## sodalite-type Ca₄Al₆WO₁₆ in I4̄3m, cubic
r2SCANh results
volume: 15.1 Å³/atom
experiment: volume = 14.85 Å³/atom (diffraction)

## beta-K2SO4-type thallous selenate
HSEsol results
remark: it relaxed far from the starting structure
calculated least direct gap: 4.56 eV

## monoclinic gallium sesquiselenide
optB86b-vdW results
formation energy: -0.56 eV/atom
experiment: Ga2Se3 (phase not stated): formation enthalpy = -405.85 kJ/mol (298 K)

## hexagonal Pr₃Ga₃Ge₂O₁₀S₃ in P6̄2c, hexagonal
r2SCAN+D4 results
formation energy: -2.38 eV/atom